Computed values

Formula & Space group & System & Theory & Remark & Result & expt. \\
\hline
cadmium sulfide (CdS) & P6$_3$/mmc, no. 194 & - & PBE & - & mean atomic volume 21.2 Å^3/atom & CdS (F-43m): volume 24.81 Å³/atom (diffraction) \\
NiCo$_2$Ge$_2$ (nickel cobalt germanide) & P3m1, no. 156 & - & LDA & - & heat of formation -0.27 eV atom⁻¹ & - \\
InAlAsSb & R3m & at 0.5 GPa & PET-OMAD-S (machine-learned potential) & - & mean atomic volume 28.3 Å^3/atom & - \\
Ti$_3$Hf$_3$N$_4$O$_6$ & Cm, no. 8 & (001)-plane biaxial strain: +2.4%, cell clamped out of plane & PBEsol & - & strain energy E$_s$ 20.00 meV per atom; direction-averaged in-plane stress σ$_{ip}$ (positive for tension) 10.34 GPa & - \\
gallium(II) sulfide (GaS) & - & nanosheet, biaxial strain ε$_∥$ = +1.5% & PET-MAD-S 1.6 (machine-learned potential) & - & strain energy E$_s$ 4.681 meV per atom; mean normal membrane stress (tension positive) 1.645 N/m & - \\
ordered TiCl$_{1.5}$Br$_{1.5}$ & - & nanosheet & PBE+rVV10L & - & net spin moment 0.25 Bohr magnetons per atom & - \\
Ca2PbO4 & Pbam & - & SCAN & - & electron effective mass m* 0.39 mₑ & - \\
Tl$_2$OsBr$_6$ (thallium osmium bromide) & Fm$\bar{3}$m, no. 225 & - & PBEsol & without LO-TO splitting & maximum zone-center phonon frequency (no LO-TO splitting) 230 cm^-1 & - \\
Sr2HfMnO6 & P4/mmm & on the lattice of Sr2TiMnO6 & PBEsol & doubtful & average DOS within approximately ±0.2 eV of the Fermi level 0.084 states/eV per atom; degree of spin polarisation around E$_F$ 99.40 % & - \\
ReSSe & P$\bar{6}$m2, no. 187 & - & PBE+D3(BJ) & - & C$_{33}$ 72.57 GPa; C$_{44}$ 26.08 GPa & - \\
SnWO5 & Pmn21 & - & PBEsol & - & electron effective mass m* 0.63 mₑ & - \\
VZr3N4 & Cmmm & on the lattice of HfZr3N4 & PBE & - & average DOS within approximately ±0.2 eV of the Fermi level 0.383 states/eV per atom; degree of spin polarisation around E$_F$ 8.48 %; largest local spin magnetic moment μ$_{spin}$ 1.671 Bohr magnetons & - \\
ordered WS$_{1.25}$Se$_{0.75}$ & Pm, no. 6 & ε$_{biax}$ = +1% in the (001) plane & PBE+D3(BJ) & - & longest center-to-vertex distance in the Se coordination polyhedron 2.536 angstrom; lattice strain perpendicular to the (001) planes -0.342 % & - \\
Ag-Sn compound AgSn$_3$ & Pm$\bar{3}$m, no. 221 & - & PBEsol & doubtful & average DOS within approximately ±0.2 eV of the Fermi level 0.383 states/eV per atom & - \\
Hg$_2$PBr & R$\bar{3}$m, no. 166 & - & PBE & - & a 4.072 angstrom; c lattice constant 20.89 angstrom; density ρ 8.501 g/cm^3; mean nearest-neighbor separation 2.832 angstrom & - \\
ordered InAs$_{0.5}$Sb$_{0.5}$ & P$\bar{4}$m2, no. 115 & (001)-plane biaxial strain: +3%, cell clamped out of plane & PET-OMAD-S (machine-learned potential) & - & strain energy E$_s$ 17.05 meV per atom; direction-averaged in-plane stress σ$_{ip}$ (positive for tension) 2.679 GPa & - \\
TaVS$_5$ (tantalum vanadium sulfide) & I4mm, no. 107 & - & PET-MAD-S 1.6 (machine-learned potential) & - & mean atomic volume 31.6 Å^3/atom & - \\
HfZrSn4S12 & - & sheet, +4% uniaxial strain along a shortest lattice vector, other dimensions held & LAK & - & theoretical min. direct gap 1.780 eV & - \\
WFe2Al & I4/mmm & - & LAK & - & mean atomic volume 13.8 Å^3/atom & - \\
NaBiO3 & C2/m & - & PBEsol & doubtful & static relative permittivity 9.3 & - \\
Sn3Si7 & I-4m2 & - & r2SCAN & - & average DOS within approximately ±0.2 eV of the Fermi level 0.115 states/eV per atom & - \\
spinel cadmium indium selenide & - & - & PET-MAD-S 1.6 (machine-learned potential) & - & mean atomic volume 26.6 Å^3/atom & - \\
B1 lithium chloride & - & ε$_{biax}$ = +2% in the (001) plane & CHGNet 0.3.0 (machine-learned potential) & - & mean atomic volume 17.4 Å^3/atom & unstrained LiCl (Fm-3m): volume 17.00 Å³/atom (diffraction) \\
PbZn$_4$Se$_5$ (lead zinc selenide) & I4/mmm, no. 139 & - & rev-vdW-DF2 & - & theoretical band gap E$_g$ 0.00 eV & - \\